Simulation summary

Calculations on O6ScTiY2 (#148) with mBJ yield a net magnetic moment of 0.10 μB/atom.
Calculations on L10 MnRh (#123) with DFT-LDA yield a net magnetic moment of 0.00 μB/atom.
With mTASK, we obtain for Ag2Ge2Sm (#139) ((001)-plane biaxial strain: -2%) a net magnetic moment of 1.13 μB/atom.
Calculations on Al4CoIr5 (#123) with r2SCAN meta-GGA yield a net magnetic moment of 0.30 μB/atom.
Calculations on Cu2Sb-type manganese aluminum germanide (uniaxial [100] strain of +1%, laterally clamped) with HSE06 hybrid DFT yield a net magnetic moment of 1.20 μB/atom. In experiments on unstrained MnAlGe (Cu2Sb type, P4/nmm), the saturation moment per atom is 0.567 μB (spontaneous moment).
With vdW-DF-cx+U, we obtain for ClCs2F5FeNa (#107) a net magnetic moment of 0.50 μB/atom.
Calculations on CCrN2Ti2 (#42) (under an applied pressure of 12 GPa) with r2SCAN+rVV10 yield a net magnetic moment of 0.00 μB/atom.
With DFT (PBEsol), we obtain for CsDySe2 (#166) (fixed DyTlSe2 cell) a net magnetic moment of 1.25 μB/atom.
Calculations on MnSn6 (Cmcm) with r2SCAN meta-GGA yield a net magnetic moment of 0.52 μB/atom.
Calculations on tetragonal spinel O4V2Zn (+3% biaxial strain parallel to (001), zero out-of-plane strain) with DFT (PBEsol) yield a net magnetic moment of 0.00 μB/atom.
With HSE06 hybrid DFT, we obtain for L12 Fe3Ga (#221) (+2% [110] uniaxial strain) a net magnetic moment of 2.02 μB/atom.
With LAK, we obtain for Co2Nb3PtSi3 (#156) a net magnetic moment of 0.11 μB/atom.
With r2SCAN meta-GGA, we obtain for CrNa3O8 (#121) a net magnetic moment of 0.08 μB/atom.
With HSE06 hybrid DFT, we obtain for Ba2O6PrRu (#123) (+4.5% [100] uniaxial strain) (remark: doubtful) a net magnetic moment of 0.30 μB/atom.
Calculations on FeRh (iron rhodium) (#51) with PBEsol+SOC (remark: not the ground state) yield a net magnetic moment of 1.02 μB/atom. Experimentally, FeRh (CsCl-type, Pm-3m) has a saturation moment per atom of 1.85 μB (polycrystal, 52.0 at.% Rh; high-temperature ferromagnetic phase, extrapolated to 0 K, magnetization).
With r2SCAN+rVV10, we obtain for NiPt5Zn4 (#123) a net magnetic moment of 0.14 μB/atom.
With HISS, we obtain for Ag9NiTa2 (#123) (fixed Ta2Pt9Ni cell) (remark: doubtful) a net magnetic moment of 0.40 μB/atom.
With rev-vdW-DF2, we obtain for MnSn2Te4 (#166) (fixed Ge2MnTe4 cell) a net magnetic moment of 0.48 μB/atom.
Calculations on CmPd3 (#221) (uniaxial [110] strain of +3%, laterally clamped) with r2SCAN meta-GGA yield a net magnetic moment of 0.00 μB/atom.
With r2SCAN+rVV10, we obtain for CrMnSe4 (C2/m) a net magnetic moment of 0.88 μB/atom.
With OFR2, we obtain for LuVO3 (Pnma) (at 10 GPa) a net magnetic moment of 0.40 μB/atom.
With SCAN0, we obtain for CrSCl (chromium thiochloride) (#156) (under an applied pressure of 4 GPa) a net magnetic moment of 1.00 μB/atom.
Calculations on Co5Fe2Ni (#139) (-2% [001] uniaxial strain) with r2SCAN meta-GGA yield a net magnetic moment of 1.91 μB/atom.
Calculations on Cd4CuO5 (#160) (under an applied pressure of 8 GPa) with r2SCAN meta-GGA yield a net magnetic moment of 0.10 μB/atom.
Calculations on CrO3Si (#51) with r2SCAN+rVV10 (remark: not the ground state) yield a net magnetic moment of 0.80 μB/atom.
With r2SCAN+rVV10, we obtain for Co3PdPt2 (#156) a net magnetic moment of 1.14 μB/atom.
With HSE06 hybrid DFT, we obtain for NiTiO3 (R3) a net magnetic moment of 0.40 μB/atom. When NiTiO3 (R-3) is measured, the saturation moment per atom is 0.446 μB (in a saturating field, 1.5 K, pulsed-field magnetisation).
With r2SCAN meta-GGA, we obtain for AgNi2S4V (#111) a net magnetic moment of 0.25 μB/atom.
Calculations on SrEuPd4Sn4 (P4mm) with r2SCAN meta-GGA yield a net magnetic moment of 0.70 μB/atom.
With r2SCAN meta-GGA, we obtain for Ag4Ni7 (#12) a net magnetic moment of 0.38 μB/atom.
With BEEF-vdW, we obtain for Ir5MnV2 (#38) a net magnetic moment of 0.23 μB/atom.
Calculations on Mn5V3 (#65) (fixed Mo5V3 cell) with r2SCAN meta-GGA (remark: doubtful) yield a net magnetic moment of 1.00 μB/atom.